Compound, Space group, Case, Method, Remark, Result, experiment
SeO2, Pmc21, +1% biaxial strain in the (010) plane, CHGNet 0.3.0+D3(BJ) (machine-learned potential), doubtful: it relaxed to a cell whose proportions differ from the given one's by over 8%, volume per atom 13.9 Å3/atom, "unstrained SeO2 (P42/mbc): volume 14.75 Å³/atom (286 K, diffraction)"
pyrite-type N₂Pt, -, "ε_biax = -1.5% in the (111) plane, all other strains zero", r2SCAN+rVV10, -, me* 0.66 m0, -
tetragonal InRh₆V, No. 123, -, GGA-PBEsol, without LO-TO splitting, highest optical phonon frequency at Γ 240 cm^-1, -
rhombohedral Cr₆V₇, No. 166, -, r2SCAN meta-GGA, -, E_form 0.16 eV atom⁻¹, -
monoclinic InN₂Y, No. 12, -, r2SCAN meta-GGA, -, "unit-cell parameter a 5.774 Å; cell length b 10.28 Å; cell length c 5.826 Å; volumetric mass density 7.023 g/cc; mean nearest-neighbor separation 2.333 Å; ∠(a, c) of the conventional cell 108.1 degrees", -
rhombohedral Ga₂MgO₄, No. 160, -, HSE06 hybrid DFT, -, calculated lowest direct bandgap 4.320 eV, -
PdGa6, P4/mmm, -, LDA+SOC, -, E_form -0.12 eV atom⁻¹, -
Cd2HgO3, Imm2, -, GAM, without LO-TO splitting, highest optical phonon frequency at Γ 414 cm^-1, -
Mg4Au3Ga, R-3m, -, r2SCAN+rVV10, -, mean density of states in a window of roughly ±0.2 eV centred on EF 0.269 states/eV per atom, -
monoclinic Ge₂MoSi₄Ta₂, No. 5, at a pressure of 6 GPa, GGA-PBEsol, -, reflectivity at 589 nm 51.01 %; refractive index n (λ = 589 nm) 4.941; k (589 nm) 2.246; refractive index n (λ = 193 nm) 2.037; k (193 nm) 3.513, -
rhombohedral As₃Ba₂Cu₃Sr, No. 155, "under uniaxial strain of +1% in the [11-20] direction, other dimensions fixed", HSE06 hybrid DFT, doubtful, calculated lowest direct bandgap 0.613 eV, -
monoclinic La₄O₇Pd, No. 12, uniaxial strain ε = -0.5% along [001], GGA-PBEsol, -, volume per atom 15.1 Å3/atom, unstrained La4O7Pd (C2/m): volume 15.51 Å³/atom (diffraction)
CrIr3, Pm-3m, -, HSE06 hybrid DFT, -, mean density of states in a window of roughly ±0.2 eV centred on EF 0.515 states/eV per atom; spin polarization around the Fermi energy 40.84 %; max. atomic spin moment ms 2.916 μ_B, -
trigonal CaLi₂Sn₂Y, No. 164, -, GGA-PBEsol, -, bulk modulus B0 42 GPa, -
orthorhombic Hf₃KO₂, No. 71, -, GGA-PBEsol, -, mean density of states in a window of roughly ±0.4 eV centred on EF 0.539 states/eV per atom, -
tetragonal Co₄GeSi, No. 123, -, PBEsol+SOC, -, mean density of states in a window of roughly ±0.2 eV centred on EF 1.525 states/eV per atom; max. atomic spin moment ms 0.309 μ_B; magnitude of the largest atomic orbital magnetic moment 0.031 μ_B, -
In4Al2P3Sb2As, R3, -, HSE06 hybrid DFT, -, volume per atom 27.0 Å3/atom, -
Ca4PbSeI2, P2/m, -, SevenNet-0 (machine-learned potential), doubtful: it relaxed to a cell whose proportions differ from the given one's by over 8%, bulk modulus B0 26 GPa, -
Pb5STe4, Imm2, -, r2SCAN+rVV10, doubtful: it includes the strain energy of another functional's geometry, E_form -0.52 eV atom⁻¹, -
CoNiCu2, P-6m2, -, EAM (force field), -, volume per atom 11.5 Å3/atom, -
Ag2SiTe3, Cm, -, GGA-PBEsol, -, mean density of states in a window of roughly ±0.4 eV centred on EF 0.396 states/eV per atom, -
orthorhombic Cu₂GeS₄Zn, No. 40, +0.75% isotropic strain within the (100) plane, AM05, -, mean density of states in a window of roughly ±0.4 eV centred on EF 0.307 states/eV per atom, -
ZrMo2Se4Te2, Cm, +1.5% biaxial strain in the (010) plane, HSE06 hybrid DFT, -, calculated band gap Eg 0.00 eV, -
rhombohedral C₇Mo₃Si₄, No. 160, at a pressure of 7.5 GPa, GGA-PBEsol, -, mean density of states in a window of roughly ±0.4 eV centred on EF 0.352 states/eV per atom, -
rhombohedral Al₄As₄TeZn, No. 160, -, GGA-PBEsol, -, bulk modulus B0 67 GPa, -
trigonal GaIn₂SSe₂, No. 156, at a pressure of 1 GPa, HSE06+D3, -, me* 0.15 m0, -
ScMnCu2, P4/mmm, -, DFT-LDA, -, E_form 0.04 eV atom⁻¹, -
monoclinic PtSnTe₆Ti, No. 8, -, DFT-LDA, -, mean density of states in a window of roughly ±0.2 eV centred on EF 0.393 states/eV per atom, -
B20 CoSi, No. 198, uniaxial strain ε = +2% along [111], HSE06 hybrid DFT, -, calculated band gap Eg 0.00 eV, -
Ti3S4SeTe, P3m1, -, r2SCAN+D3(BJ), -, E_form -1.40 eV atom⁻¹, -
defect chalcopyrite Ga₂MnSe₄, -, -, GGA-PBEsol, -, max. atomic spin moment ms 4.061 μ_B; median energy of optical transitions 4.392 eV, "ordered moment 4.8 μB (for Mn, neutron powder diffraction at 4.2 and 3 K)"
cubic Co₂Ta, No. 227, at a pressure of 12 GPa, GGA-PBEsol, -, unit-cell parameter a 6.554 Å; volumetric mass density 14.10 g/cc; mean nearest-neighbor separation 2.451 Å; d_min(Ta–first shell) 2.717 Å; maximum first-shell Ta–neighbour separation r_max 2.838 Å; volumetric strain -3.967 %, "Co2Ta (α, MgZn2 type, P63/mmc) at ambient pressure: density 12.73 g/cm³ (X-ray density, X-ray diffraction); Co2Ta (β, f.c.c., Fd-3m) at ambient pressure: a = 6.729 Å"